First-principles data

Zr₆FeTe₂ (P-62m, No. 189) (+2.25% shear strain between [0001] and [11-20]) was studied in DFT-PBEsol, where its density of states within about 0.2 eV of the Fermi level equals 0.855 states/eV per atom, its energy relative to the unstrained cell equals 2.553 meV/atom and its shear stress equals 1.741 GPa.
CSi3 (P3m1) was studied in GFN1-xTB (tight binding) (remark: without LO-TO splitting), where its highest zone-center phonon frequency equals 631 cm-1.
Within PET-OMat-S (machine-learned potential), ε-FeSi-type NiSi is found to have a volume of 11.4 Å³/atom. Measurements on NiSi (Pnma) find a volume of 12.15 Å³/atom (diffraction).
A15 Mo₃Ge was studied in DFT-PBE, where its density of states within about 0.2 eV of the Fermi level equals 0.540 states/eV per atom.
YF₃ (R-3c, No. 167) was studied in RPBE (remark: doubtful), where its energy relative to the Pm-3m structure equals 0.08 meV/atom.
Within DFT-r2SCAN, BAl₃N₄ (P-43m, No. 215) is found to have a calculated band gap of 4.00 eV.
Within rSCAN, rhombohedral Bi (-1% biaxial strain in the (0001) plane) is found to have a density of states within about 0.2 eV of the Fermi level of 0.086 states/eV per atom, an energy relative to the unstrained cell of 1.611 meV/atom and a mean in-plane stress, positive in tension of -0.667 GPa.
Within DFT-PBEsol, Sc₂Ti₂O₇ (Fd-3m, No. 227) (on the lattice of Yb2Ti2O7) is found to have a mean distance to the nearest neighbour of 2.009 Å and a mean distance from the Sc site to its 8 nearest neighbours of 2.337 Å.
Within DFT-PBEsol, VNbO₄ (Cmmm, No. 65) is found to have a density of 5.341 g/cm³, a mean distance to the nearest neighbour of 1.972 Å, a lattice constant a of 6.567 Å, a lattice constant b of 6.659 Å, a lattice constant c of 2.956 Å and a mean distance from the V site to its 6 nearest neighbours of 1.967 Å.
Sr2InNbN4 (C2/m) was studied in DFT-PBE, where its mean electron effective mass equals 0.35 m_e.
Within DFT-PBEsol, GaAlPSb (Pmm2) (+1% biaxial strain in the (010) plane) is found to have a lowest optical phonon at the zone centre (negative if imaginary) of 73.86 cm⁻¹.
Within DFT-PBEsol, NaCl-type GaSb is found to have a formation energy of 0.01 eV/atom. In the lab, GaSb (F-43m) shows a formation enthalpy of -41.8 kJ/mol (298 K).
Y₂Sc₃N₅ (C2/m, No. 12) was studied in DFT-PBE, where its shortest distance from Sc to its first shell of neighbours equals 2.259 Å and its longest distance from Sc to its first shell of neighbours equals 2.351 Å.
Within PBE+D3(BJ), VTaSe4 (P-6m2) (-3% biaxial strain in the (0001) plane, other dimensions held) is found to have a calculated band gap of 0.00 eV.
Within DFT-PBE, CoPt₂NiSi₄ (Pm, No. 6) (+4.5% biaxial strain in the (001) plane, other dimensions held) is found to have a mean distance to the nearest neighbour of 2.383 Å, a shortest distance from Pt to its first shell of neighbours of 2.471 Å and a longest distance from Pt to its first shell of neighbours of 2.995 Å.
ordered ZrGe₀.₅Si₀.₅O₄ (I-4, No. 82) (+1.2% uniaxial strain along [110]) was studied in MACE-MPA-0+D3(BJ) (machine-learned potential), where its energy relative to the unstrained cell equals 1.260 meV/atom and its uniaxial stress, positive in tension equals 3.215 GPa.
ordered Ta₀.₅Nb₀.₅BiO₅ (Pm, No. 6) was studied in DFT-HSE06, where its calculated smallest direct gap equals 1.687 eV.
A sheet of CaPb3I8 (+1.5% biaxial strain in its plane) was studied in PBE+D3(BJ), where its electron affinity equals 3.85 eV.
anatase TiO₂ (I4₁/amd, No. 141) (+0.75% biaxial strain in the (001) plane) was studied in DFT-PBEsol, where its volume equals 11.4 Å³/atom. In experiments on unstrained TiO2 (I41/amd), the volume is 11.36 Å³/atom (diffraction).
Within DFT-HSE06, a 2D slab of TaRhS₄ is found to have a calculated smallest direct gap of 0.888 eV.
Within DFT (LDA), TiNiAl (Amm2) (+3% uniaxial strain along [010]) is found to have a density of states within about 0.4 eV of the Fermi level of 1.015 states/eV per atom, a spin polarisation near the Fermi level of 4.97 %, a largest spin moment on one atom of 0.352 μB, an energy relative to the unstrained cell of 8.600 meV/atom and a uniaxial stress, positive in tension of 6.870 GPa.
Within rev-vdW-DF2, WHfS₃Se (P3m1, No. 156) (on the lattice of WTiS3Se) is found to have a density of states within about 0.2 eV of the Fermi level of 0.233 states/eV per atom.
Within DFT-PBEsol, La₂Ti₂O₇ (Cmc2₁, No. 36) (+2% biaxial strain in the (001) plane) is found to have an energy relative to the unstrained cell of 6.907 meV/atom and a mean in-plane stress, positive in tension of 4.442 GPa.
Within LDA+U, ordered SrZr₀.₅Ti₀.₅O₃ (Amm2, No. 38) (at 6 GPa) (remark: doubtful) is found to have a hole mass (harmonic mean over directions) of 1.302 m_e.